First-principles data

| Compound | Symmetry | System | Method | Result | lab value |
|---|---|---|---|---|---|
| (111)-oriented monoclinic K1 S2 Sb1 surface | C2/c | - | r²SCAN+rVV10 | surface energy per unit area 0.3 J/m^2 | - |
| orthorhombic Na1 O6 Sb1 Te1 | Imma | - | DFT-r2SCAN | shear modulus G 89 GPa; Young's modulus of elasticity 217 GPa | - |
| monoclinic As4 Si2 Sr3 | C2/c | - | diffusion Monte Carlo on cohesion (with LDA's fixed nodes, against r²SCAN) | change in cohesive energy on going from DFT to diffusion QMC -0.08 eV per atom | - |
| α-cesium fluorosulfinate | - | - | DFT-r2SCAN | magnetization M 0.0 μ_B/atom | - |
| cubic TiFeCoSi (titanium iron cobalt silicide) | F-43m | - | DFT-r2SCAN | atomic volume 12 Å^3/atom | - |
| tetragonal Sc2FeRh5B2 (scandium iron rhodium boride) | P4/mbm | (101) facet | DFT-r2SCAN | surface energy per unit area 2.4 J/m^2 | - |
| monoclinic Li-Au-Bi compound Li3AuBi | P21/m | - | DFT-r2SCAN | formation enthalpy -0.5 eV per atom | - |
| Li2Ca2Ta3O10 | I4/mmm | - | DFT-r2SCAN | magnetization M 0.0 μ_B/atom | - |
| fcc germanium | - | non-spin-polarized | DFT-r2SCAN | D_calc 6.32 g/cm3; E_coh 3.29 eV per atom; Fermi-level density of states 0.43 per eV per atom | Ge (Fd-3m): cohesive energy = 3.89 eV per atom (with the zero-point energy taken out); Ge (cubic, Fd-3m): density = 5.33 g/cm³ (298 K) |
| monoclinic LiPbF5 (lithium lead fluoride) | C2/c | - | derived from the RPA on formation and cohesion (on r²SCAN's orbitals) | RPA formation energy per F atom -3.17 eV | - |
| triclinic Ca2Zn(PO4)2·2H2O | P-1 | - | r²SCAN+rVV10 | shear modulus G 51 GPa; Young's modulus of elasticity 130 GPa | - |
| orthorhombic dicalcium stannate | Pbam | - | derived from DFT (r²SCAN) | starting DFT (r2SCAN) gap for G0W0 3.52 eV | - |